Computed values

LiBaLaTeO6 (space group F-43m) by r²SCAN => theoretical band-gap energy 3.92 eV
tetragonal GeO2 (space group I-4m2) by r2SCAN+D3(BJ) => directionally averaged hole effective mass (harmonic mean) 4.870 m0
orthorhombic TiAl2 (space group Cmmm), +1% uniaxial strain along [010] by LDA => average DOS within approximately ±0.2 eV of the Fermi level 0.436 states/eV per atom, strain energy 0.827 meV atom⁻¹, longitudinal stress in uniaxial tension (+) or compression (−) 1.954 GPa
Bi2Sb2S3Te3 (space group Cm), -1% biaxial strain in the (010) plane by LDA (remark: doubtful: the gap is so narrow that the bands may be inverted) => electron effective mass m* 0.16 m0
tetragonal Ce2InO2 (space group I4/mmm) by SevenNet-0 (machine-learned potential) => incompressibility 73 GPa
In2O3 (space group Pbcn) by PBE => mean atomic volume 12.8 Å³ per atom; vs experiment: In2O3 (R-3c): volume 12.61 Å³/atom (diffraction)
Sb2SeS2, sheet by PBEsol => electron affinity 3.84 eV
orthorhombic Ca2Mg2HfScGe4 (space group Amm2) by PBEsol => average DOS within approximately ±0.2 eV of the Fermi level 0.365 states/eV per atom
orthorhombic LiCuBr2 (space group Pmn21) by PBE => electron effective mass m* 0.29 m0
rhombohedral Fe2CoNi2 (space group R-3m), +0.75% biaxial strain in the (0001) plane by MEAM (force field) => mean atomic volume 11.4 Å³ per atom
In5Al2PAs6 (space group Imm2), -0.5% biaxial strain in the (001) plane by PBEsol (remark: doubtful: the gap is so narrow that the bands may be inverted) => directionally averaged hole effective mass (harmonic mean) 0.059 m0
rhombohedral TaNbCN (space group R3m) by r²SCAN => average DOS within approximately ±0.2 eV of the Fermi level 0.269 states/eV per atom, mean Fermi speed 8.371 10⁵ m/s
Janus SnSSe (space group P3m1), +0.75% biaxial strain in the (0001) plane by MS2 => electron effective mass m* 0.34 m0
tetragonal Sr2TiMnO6 (space group P4/mmm), at 12 GPa by PBE (remark: not the ground state; doubtful) => average DOS within approximately ±0.2 eV of the Fermi level 0.050 states/eV per atom, spin polarisation near the Fermi level 99.15 %
rhombohedral Bi2RuTiO6 (space group R3) by PBEsol => formation enthalpy -1.61 eV/atom
PbSnSSe (space group Amm2), +0.8% uniaxial strain along [100] by r2SCAN+rVV10 (remark: doubtful) => electron effective mass m* 0.22 m0
monoclinic Na4AgAlSn2 (space group C2/m), +2% uniaxial strain along [001] by PBEsol => theoretical band-gap energy 0.00 eV
α-Ga2O3 (space group R-3c), +1.5% biaxial strain in the (0001) plane by PBEsol => electron effective mass m* 0.21 m0; vs experiment: Ga2O3 (alpha (corundum, rhombohedral), R-3c): electron mass 0.316 m_e (film, along c, infrared ellipsometry)
orthorhombic Cs2SnCdBr3Cl3 (space group Pmmm), on the lattice of Cs2SnGeBr3Cl3 by PBEsol => mean nearest-neighbour distance 2.916 Å, avg. NN distance at the Cd site (6 neighbors) 2.713 Å
CuAu-ordered GaAlN2, -3% uniaxial strain along [001], other dimensions held by PET-OMat-S (machine-learned potential) => strain energy 8.533 meV atom⁻¹, longitudinal stress in uniaxial tension (+) or compression (−) -8.223 GPa
orthorhombic TiNbGa2 (space group Pmmm), -2.25% biaxial strain in the (001) plane by LDA (remark: doubtful) => smallest first-neighbour distance of gallium 2.723 Å
L12 Pt3Ag, +1.5% biaxial strain in the (110) plane, other dimensions held by WC => average DOS within approximately ±0.2 eV of the Fermi level 0.917 states/eV per atom
AlSb by LDA (remark: without LO-TO splitting) => highest-frequency Γ mode without LO–TO splitting 322 cm^-1; vs experiment: highest zone-centre phonon 319 cm⁻¹ (infrared reststrahlen reflectivity)
orthorhombic TiTaAl2 (space group Amm2) by LDA => average DOS within approximately ±0.4 eV of the Fermi level 0.652 states/eV per atom